DFT results

Task: estimate the DFT-HSE06 result for Rb2Cu2ZrS4 in C2/m, monoclinic.
Answer: computed band gap 0.90 eV

Task: estimate the DFT-PBEsol result for a (11-20)-oriented ordered Cd0.4Zn0.6S0.4Te0.6 surface in R3m, rhombohedral (slab thickness = 6.3 Å).
Answer: computed band gap 1.68 eV

Task: estimate the DFT-HSE06 result for PdPt3P2Te6 in C2/m, monoclinic.
Answer: computed band gap 0.00 eV

Task: estimate the SG4 result for LaRuPbSi in P21/m, monoclinic.
Answer: computed band gap 0.00 eV

Task: estimate the DFT-HSE06 result for a (110)-oriented Sc5CoGa4 surface in P4/mmm, tetragonal (slab thickness = 6.8 Å).
Answer: computed band gap 0.00 eV

Q: What does DFT-r2SCAN give for the (11-20) surface of SnGe4S2Te3 in R3m (8.1 Å film)?
A: The computed band gap is 1.02 eV.

Q: What does DFT-PBEsol give for FeCoNi8 in P4/m?
A: The computed band gap is 0.00 eV.

Q: What does DFT-PBEsol give for a (001)-oriented Cs4CaF5 surface in I4/m, tetragonal (slab thickness = 9.0 Å)?
A: The computed band gap is 0.00 eV.

Task: estimate the DFT-PBEsol result for a (110)-oriented ordered Mg0.8Zn0.2Ag surface in P4/mmm, tetragonal (slab thickness = 9.2 Å).
Answer: computed band gap 0.00 eV

Q: What does AM05 give for Y3GaSe4S2 in P1, triclinic?
A: The computed band gap is 1.63 eV.

Task: estimate the DFT-PBEsol result for ThPbI5Br in Cc, monoclinic.
Answer: computed band gap 2.32 eV

Task: estimate the DFT-HSE06 result for a (100)-oriented NiZrGeAs surface in P4/nmm, tetragonal (slab thickness = 3.7 Å).
Answer: computed band gap 0.00 eV

Q: What does HSEsol give for a 2D sheet of ordered W0.25Mo0.75SeTe in Cm, monoclinic (1L)?
A: The computed band gap is 1.91 eV.

Q: What does DFT-HSE06 give for a slab cut parallel to the (110) plane of AgBSe2 (thickness ≈ 8 Å, indices referred to the ordered cell, Te substituted for the outermost Se)?
A: The computed band gap is 2.09 eV.

Q: What does DFT-PBEsol give for a (101)-oriented RhGa4 surface in P-421c, tetragonal (slab thickness = 7.9 Å)?
A: The computed band gap is 0.00 eV.

Q: What does HISS give for a (100)-oriented ordered ZnS0.8Te0.2 surface in I-4, tetragonal (slab thickness = 17.4 Å)?
A: The computed band gap is 3.00 eV.

Q: What does PBEsol+DMFT give for Ti2IrCo2NiAl2 in P-4m2, tetragonal?
A: The computed band gap is 0.00 eV.

Task: estimate the DFT-HSE06 result for the (010) surface of Ca3Ni2Ga4 in C2/m (6.4 Å film).
Answer: computed band gap 0.00 eV

Q: What does DFT-HSE06 give for a (110)-oriented ordered W0.5Mo0.5GeSi surface in P4/mmm, tetragonal (slab thickness = 4.6 Å)?
A: The computed band gap is 0.00 eV.

Experiment gives RuGe (P213) a band gap of 0.15 eV (B20 cubic, ceramic, electrical resistivity).
Q: What does DFT-HSE06 give for B20 RuGe in P213, cubic?
A: The computed band gap is 0.61 eV.

Q: What does DFT-HSE06 give for a (110)-oriented CoPtCuAl5 surface in P4mm, tetragonal (slab thickness = 8.0 Å)?
A: The computed band gap is 0.00 eV.

Q: What does HSE03 give for TiNb3CN3 in R3m?
A: The computed band gap is 0.00 eV.

Q: What does DFT-r2SCAN give for a (0001)-oriented MgNi2Cu3 surface in R-3m, rhombohedral (slab thickness = 18.8 Å)?
A: The computed band gap is 0.00 eV.

Q: What does DFT-r2SCAN give for the (11-20) surface of SrCaSi4 in P-3m1 (7.8 Å film)?
A: The computed band gap is 0.00 eV.